Q: What does DFT (PBEsol) give for PNO [Cc] ((001)-plane biaxial strain: +3%)?
A: The volume is 13.3 Å³/atom.

Task: estimate the HISS result for SrMgAl4 [P6/mmm].
Answer: volume 22.3 Å³/atom

Task: estimate the optB88-vdW result for Li₂AgPS₄ [I4̄2m].
Answer: electron effective mass 0.30 m_e

Experimentally, SrZn2 (Imma) has a volume of 24.28 Å³/atom (diffraction).
Q: What does r2SCAN meta-GGA give for SrZn₂ [Cmmm] (remark: doubtful: the cell's symmetry or starting geometry may have kept it from a lower structure)?
A: The volume is 25.0 Å³/atom.

Task: estimate the PET-OMAD-S (machine-learned potential) result for CuTlSe₂ [P4̄m2].
Answer: bulk modulus 56 GPa

Task: estimate the HSE06 hybrid DFT result for MoNiCu [P-6m2].
Answer: density of states within about 0.2 eV of the Fermi level 0.258 states/eV per atom, mean Fermi velocity 5.962 10⁵ m/s, shear modulus (Hill average) 103.6 GPa, Young's modulus (Hill average) 270.4 GPa, elastic constant C11 389.5 GPa and elastic constant C12 170.6 GPa

Q: What does DFT (PBEsol) give for W₂Co₃Al [Cmmm] (remark: without LO-TO splitting)?
A: The highest zone-center phonon is 436 cm-1.

Q: What does HSEsol give for HfZr₂TiN₄ [P6̄m2]?
A: The volume is 11.0 Å³/atom.

Task: estimate the WC result for CaRuAl₂ [P4/mmm] (lattice parameters set to CaRuGa₂ values).
Answer: density of states within about 0.2 eV of the Fermi level 0.368 states/eV per atom and mean Fermi velocity 4.509 10⁵ m/s

Task: estimate the DFT (PBEsol) result for TlHBr [Immm].
Answer: static dielectric constant 12.1

Task: estimate the optB86b-vdW result for Ag₂Cu [P4/mmm].
Answer: density of states within about 0.2 eV of the Fermi level 0.291 states/eV per atom

Task: estimate the SCAN result for Li₂MgZnAs₂ [P4̄m2].
Answer: calculated band gap 1.48 eV

Task: estimate the GFN1-xTB (tight binding) result for Si₃C [P4̄m2] (+1.6% (001) biaxial strain, out-of-plane dimension fixed).
Answer: calculated band gap 0.00 eV

Task: estimate the TPSS result for Sr₂AuSb [Fm3̄m].
Answer: calculated band gap 0.61 eV

Task: estimate the vdW-DF3-opt2 result for Na₂AuBr [Fm3̄m].
Answer: elastic constant C44 4.24 GPa, Poisson's ratio (Hill average) 0.330, longitudinal speed of sound in a polycrystal 2.571 km/s, transverse speed of sound in a polycrystal 1.294 km/s and elastic Debye temperature 149.5 K

Experiment gives unstrained HfO2 (P21/c) a volume of 11.53 Å³/atom (diffraction).
Q: What does optPBE-vdW give for ferroelectric orthorhombic HfO₂ (+1% [100] uniaxial strain)?
A: The volume is 11.4 Å³/atom.